Calculations on a sheet of NbWTe4 with PBEsol yield a mean distance to the nearest neighbour of 2.724 Å, a height between the outermost atoms of 3.830 Å, a lattice constant a of 3.526 Å, a lattice constant b of 6.113 Å and a mean distance from the Te site to its 3 nearest neighbours of 2.748 Å.
With PBE+D4, we obtain for wurtzite GaBi (P63mc) a volume of 32.2 Å³ per atom.
Calculations on InGaZnO4 (R3m) with PBEsol yield an energy relative to the Imma (form 1) structure of -22.35 meV/atom.
Calculations on La₃Ti₂AlO₉ (P4/mmm, no. 123) ((100)-plane biaxial strain: +2%, cell clamped out of plane) with PBEsol yield a density of states within about 0.4 eV of the Fermi level of 0.355 states/eV per atom, an energy relative to the unstrained cell of 13.09 meV/atom and a mean in-plane stress, positive in tension of 8.588 GPa.
With LDA, we obtain for GaB₂N₂P (Amm2, no. 38) (in the AlB₂N₂P lattice) a hole mass (harmonic mean over directions) of 0.647 m_e.
With SCAN, we obtain for BaNi₂As₂ (I4/mmm, no. 139) (under 20 GPa pressure) a density of states within about 0.2 eV of the Fermi level of 0.510 states/eV per atom.
With LDA, we obtain for Au₂Ga₂Se₃Te (P3m1, no. 156) (remark: doubtful: it includes the strain energy of another functional's geometry) an energy of formation of 0.00 eV per atom.
With r2SCAN, we obtain for SnGe (P2/c, no. 13) an energy of formation of 0.27 eV per atom.
Calculations on BaPbZr₂O₆ (P4/mmm, no. 123) with PBE0@PBE yield a calculated smallest direct gap of 5.594 eV.
Calculations on Ni₃Ru₂Al₃ (Pmm2, no. 25) with PBE yield an energy of formation of -0.40 eV per atom.
Calculations on LiOH (R3m, no. 160) ([0001] axis strained uniaxially by -4.5%) with PBEsol yield a volume of 7.3 Å³ per atom. Experimentally, unstrained LiOH (P4/nmm) has a volume of 9.08 Å³/atom (diffraction).
Calculations on In₄PAsSb₂ (P1, no. 1) with PET-OMat-S (machine-learned potential) yield a shear modulus (Hill average) of 22.21 GPa and a Young's modulus (Hill average) of 56.90 GPa.
With GW (G₀W₀@PBE), we obtain for Ca2TiSnO6 (P4mm) a calculated band gap of 3.60 eV.
Calculations on Sr2HfSnO6 (P4/mmm) with PBEsol yield a volume of 13.6 Å³ per atom.
With rigid-ion Morse (force field), we obtain for TiO₂ (P4₂/nmc, no. 137) (under 8 GPa pressure) (remark: doubtful: it relaxed to a cell whose proportions differ from the given one's by over 8%) a volume of 10.8 Å³ per atom. As measured, TiO2 (P42/mnm) at ambient pressure has a volume of 10.40 Å³/atom (diffraction).
With PBE+U, we obtain for Ca₃FeO₄F (I4/mcm, no. 140) a net moment of 0.00 μB per atom.
Calculations on Cs₃ZnBr₅ (I4/mcm, no. 140) with PBEsol yield an energy of formation of -1.68 eV per atom.
With vdW-DF2, we obtain for FePd3 (P4/mmm) (on the lattice of FeCo3) a net moment of 0.83 μB per atom. As measured, unstrained FePd3 (Pm-3m) has a saturation moment per atom of 1.09 μB (experimental moment per formula unit).
With PBE, we obtain for Al₄P₂AsSb (Pmm2, no. 25) (remark: without LO-TO splitting) a top optical phonon of 388 cm⁻¹.
With PBEsol, we obtain for L10 NiPt (P4/mmm) (spins alternating (001) planes) a largest spin moment on one atom of 0.000 μB and an energy relative to the ferromagnetic start of 21.62 meV per Ni atom. As measured, Ni0.5Pt0.5 (alloy, Fm-3m) has an ordered moment of 0.28 μB (for Ni, magnetic diffuse neutron scattering).
Calculations on PbSnSTe (Pmm2, no. 25) with r2SCAN yield an energy of formation of -0.40 eV per atom.
With LDA, we obtain for Mo3TaS6Se2 (P3m1) a density of states within about 0.4 eV of the Fermi level of 0.181 states/eV per atom.
Calculations on NbVTi₂Si₄ (Pmmm, no. 47) with PBEsol yield a density of states within about 0.2 eV of the Fermi level of 0.574 states/eV per atom.
With PBE, we obtain for InScNP (P3m1) a lattice constant a of 3.836 Å, a lattice constant c of 6.230 Å, a density of 4.283 g/cm³, a mean distance to the nearest neighbour of 2.282 Å, a shortest distance from N to its first shell of neighbours of 2.213 Å and a longest distance from N to its first shell of neighbours of 2.236 Å.
Calculations on AlGaAs₂ (Cm, no. 8) with SevenNet-l3i5 (machine-learned potential) yield an energy relative to the Pm order of -2.024 meV/atom.
Calculations on TeSe₅ (P1, no. 1) ([001] axis strained uniaxially by -2%) with PBEsol yield a lowest optical phonon at the zone centre (negative if imaginary) of 57.44 cm⁻¹.
With SevenNet-0 (machine-learned potential), we obtain for ScAgOS (I4̄m2, no. 119) an energy of formation of -1.42 eV per atom.
Calculations on BaSb₂ (P6/mmm, no. 191) with PBE yield a lattice constant a of 5.195 Å, a lattice constant c of 4.702 Å, a density of 5.754 g/cm³ and a mean distance to the nearest neighbour of 3.270 Å.
With r2SCAN+rVV10, we obtain for a 2D sheet of Ge₄Te₃Se a calculated smallest direct gap of 1.019 eV.
Calculations on ZrSnO₄ (Cmmm, no. 65) with LDA yield a volume of 12.3 Å³ per atom.
Calculations on InGaAlSb₃ (P3m1, no. 156) with PET-MAD-S 1.6 (machine-learned potential) yield a lowest optical phonon at the zone centre (negative if imaginary) of 35.54 cm⁻¹.
With PBE, we obtain for Mn₂Ti₄Si₂Ge₃ (Ibam, no. 72) a lattice constant a of 7.524 Å, a lattice constant b of 17.55 Å and a lattice constant c of 5.177 Å.